According to PET-OMat-S (machine-learned potential), trigonal Rh3PdGa2 in P-3m1 has an isotropic shear modulus μ (Hill approximation) of 54.43 GPa, a Young's modulus (Voigt–Reuss–Hill average) of 148.7 GPa, an elastic modulus C11 of 274.8 GPa, an elastic modulus C12 of 173.6 GPa, an elastic modulus C13 of 114.0 GPa and an elastic modulus C33 of 310.1 GPa.
When BaAl2O4 (P6322) is measured, the volume is 14.82 Å³/atom (diffraction). According to DFT-PBEsol, BaAl2O4 in I41/a has an atomic volume of 13.0 A^3/atom.